{"formula": "rock-salt gallium nitride", "sg": "#225", "xc": "PBEsol", "computed E_g [eV]": 0.52, "experimental value": "GaN (hexagonal): band gap = 3.4 eV (298 K, direct, approximate)"}
{"formula": "AlB7P8", "sg": "Imm2", "case": "at 1.5 GPa", "xc": "PBE+D2", "density of states within about 0.4 eV of the Fermi energy [states/eV per atom]": 0.064}
{"formula": "boron phosphide (BP)", "sg": "#187", "xc": "r²SCAN+rVV10", "mean atomic volume [A^3/atom]": 16.4, "experimental value": "BP (F-43m): volume = 11.77 Å³/atom (diffraction)"}
{"formula": "Cu3Al5", "sg": "#25", "xc": "PBE", "longest Cu bond length in the first coordination shell [angstrom]": 2.845}
{"formula": "zinc-blende silicon carbide", "xc": "rSCAN", "mean atomic volume [A^3/atom]": 10.3, "experimental value": "volume = 10.35 Å³/atom (diffraction)"}
{"formula": "InGaAlN3", "sg": "Cm", "case": "-1.5% biaxial strain in the (001) plane, other dimensions held", "xc": "PET-OMat-S (machine-learned potential)", "energy difference ΔE with respect to the unstrained lattice [meV/atom]": 6.742, "mean in-plane stress σ_∥ (positive = tensile) [GPa]": -5.840}
{"formula": "CrMoO6", "case": "two-dimensional (2D) nanosheet, biaxial strain ε_∥ = +1%", "xc": "rSCAN", "remark": "doubtful", "ionization potential (IP) [eV]": 9.16}
{"formula": "VW2NbS8", "sg": "#25", "case": "(010) in-plane biaxial strain of -1.5%", "xc": "PBE+D3(BJ)", "energy difference ΔE with respect to the unstrained lattice [meV/atom]": 6.751, "mean in-plane stress σ_∥ (positive = tensile) [GPa]": -4.044}
{"formula": "tantalum nitride (TaN)", "sg": "#194", "xc": "CHGNet 0.3.0 (machine-learned potential)", "mean atomic volume [A^3/atom]": 10.7, "experimental value": "volume = 9.89 Å³/atom (diffraction)"}
{"formula": "LuGa2AlS6", "sg": "#146", "xc": "SevenNet-l3i5+D3(BJ) (machine-learned potential)", "lowest optical-branch frequency at the BZ center (negative for an imaginary mode) [cm^-1]": 68.53}
{"formula": "K2Ca2Cl5Br", "sg": "#65", "xc": "PET-MAD-S 1.6+D3(BJ) (machine-learned potential)", "heat of formation [eV/atom]": -2.55}
{"formula": "CaTaO3", "sg": "#221", "xc": "SevenNet-l3i5 (machine-learned potential)", "mean atomic volume [A^3/atom]": 13.0}
{"formula": "WMoCo6", "sg": "P-6m2", "xc": "PBEsol", "mean atomic volume [A^3/atom]": 11.1}
{"formula": "GeCO4", "sg": "#5", "case": "fixed SiCO4 cell", "xc": "r2SCAN", "remark": "doubtful", "directionally averaged hole effective mass (harmonic mean) [m0]": 2.931}
{"formula": "Al2TeSe", "sg": "#160", "xc": "PBE+D3(BJ)", "remark": "doubtful", "ε_s": 9.5}
{"formula": "titanium orthosilicate (TiSiO4)", "sg": "#216", "xc": "r²SCAN+D3(BJ)-ATM", "heat of formation [eV/atom]": -3.08}
{"formula": "Ga2GeSiO7", "sg": "#8", "case": "fixed In2GeSiO7 cell", "xc": "HSE06@PBE", "computed E_g [eV]": 2.88}
{"formula": "Ni9Cu3O16", "sg": "#115", "xc": "PBE+U", "heat of formation [eV/atom]": -1.00}
{"formula": "LiZnBiS4", "sg": "#82", "case": "at 0.5 GPa", "xc": "PBE", "mean atomic volume [A^3/atom]": 24.6}
{"formula": "rhombohedral barium titanate", "xc": "PET-OMat-S+D3(BJ) (machine-learned potential)", "mean atomic volume [A^3/atom]": 13.1, "experimental value": "volume = 12.85 Å³/atom (diffraction)"}
{"formula": "cesium triiodide (CsI3)", "sg": "#139", "xc": "PBEsol", "heat of formation [eV/atom]": -0.81, "experimental value": "CsI3 (Pnma): formation enthalpy = -361.9 kJ/mol (298.15 K, National Bureau of Standards evaluation of measurements)"}
{"formula": "AuAgTl6", "sg": "#166", "xc": "PET-OMAD-S (machine-learned potential)", "remark": "without LO-TO splitting", "highest phonon wavenumber at q = 0 (without LO–TO splitting) [cm^-1]": 83}
{"formula": "zinc-blende GaBi", "sg": "F-43m", "xc": "PBE", "density of states within about 0.2 eV of the Fermi energy [states/eV per atom]": 0.090, "arithmetic mean of the Voigt and Reuss shear moduli [GPa]": 20.11, "E_VRH [GPa]": 50.83, "second-order elastic constant C11 [GPa]": 54.06, "second-order elastic constant C12 [GPa]": 26.75, "second-order elastic constant C44 [GPa]": 26.07}
{"formula": "K2SeO", "sg": "P-6m2", "xc": "revPBE+D3(BJ)", "computed E_g [eV]": 0.50}